compound  symmetry  case  experiment  method  remark  IP [eV]
In₃P₂Sb  #44  (010) surface, film 13.1 angstroms in thickness  -  GGA-PBE  -  4.6
GaAlSbBi  #160  (112̄0) surface, film 9.0 angstroms in thickness  -  GGA-PBEsol  -  4.5
SiGe₃  #156  (112̄0) surface, 6.0-Å-thick slab passivated with hydrogen  -  GGA-PBE  -  5.0
GaS (gallium(II) sulfide)  #160  2D form, 2L  GaS (P63/mmc): ionisation energy 6.5 eV (ultraviolet photoemission in ultrahigh vacuum)  r²SCAN+D3(BJ)  -  6.2
GeSb₂Se₂Te₂  #160  2D form, 1 layer thick  -  r²SCAN+rVV10  doubtful  4.7
HfSn₃Se₈  -  2D form  -  HSEsol  -  6.6
InGaAlN₃  #8  (010) surface, film 4.9 angstroms in thickness  -  GGA-PBEsol  -  5.2
Ge (germanium)  #206  (110) surface, 5.0-Å-thick slab passivated with hydrogen  -  PW91  -  4.9
In2Ga2P3Bi  Cm  (010) surface, 8.2 Å film  -  GGA-PBEsol  -  4.8
orthorhombic tin selenide  #62  2D form, 1 layer thick  SnSe (orthorhombic (GeS-type, Pnma)): ionisation energy 4.92 eV ((100) face, XPS secondary cut-off)  HSE06@PBE  -  4.6
GaBi₂SbTe₆  -  2D form  -  GGA-PBE  -  5.1
Ge₂SiN₄  #11  (010) surface, film 7.6 angstroms in thickness  -  GGA-PBE  -  5.9
SiGeO₄  #4  (100) surface, film 4.4 angstroms in thickness  -  r²SCAN+D3(BJ)  -  8.8
zircon-type lutetium orthovanadate  #141  (110) surface, film 10.0 angstroms in thickness  -  r²SCAN  -  7.9
stishovite (silica)  #136  (100) surface, film 8.5 angstroms in thickness  SiO2 (amorphous): ionisation energy 9.4 eV  GGA-PBE  -  8.6
In₂AlP₂As  #44  (100) surface, film 8.3 angstroms in thickness  -  GGA-PBE  -  5.3
CdSiBi₂  #122  (110) surface, film 11.5 angstroms in thickness  -  GGA-PBEsol  -  4.3
rhombohedral Bi2Se3  R-3m  sheet, 2 layers  -  LDA  -  5.7
anatase titanium dioxide  -  (110) surface, film 4.0 angstroms in thickness  TiO2 (anatase, I41/amd): ionisation energy 7.3 eV (valence band maximum relative to vacuum)  GGA-PBEsol  -  6.0
Ga₆TeSe₂S₃  -  2D form  -  GGA-PBE  doubtful  6.1
Sn₅GeSi₆P₁₂  -  2D form  -  PBE0@PBE  doubtful  6.3
Zn₅S₄Te  #119  (100) surface, film 7.8 angstroms in thickness  -  optB86b-vdW  -  5.2
Ga₃Al₂As₂Sb₃  #160  (112̄0) surface, film 8.5 angstroms in thickness  -  GGA-PBE  -  4.8
WMoS₂Se₂  #8  2D form, 2L  -  PBE+D3(BJ)  doubtful  4.4
In2AlN3  Imm2  (010) surface, 20.3 Å film  -  GGA-PBE  -  5.1
Sn₂S₃Se  #8  2D form, 2L  -  PBE+D3  doubtful  6.3
In₃PAs₂  #44  (100) surface, film 6.4 angstroms in thickness  -  HSE  -  5.4
Mo₃S₄Se₂  #8  2D form, 1 layer thick  -  HSE06@PBE  -  5.8
Sn₂Pt₂Se₇S  -  2D form  -  revPBE  doubtful  5.4
LiNbO3-type lithium tantalate  -  (112̄0) surface, film 10.3 angstroms in thickness  -  HSE06@PBE  -  8.0
InSe  -  sheet  -  HSE  -  6.0
AgTaO₃ (silver tantalate)  #167  (112̄0) surface, film 8.2 angstroms in thickness  -  r²SCAN  -  6.0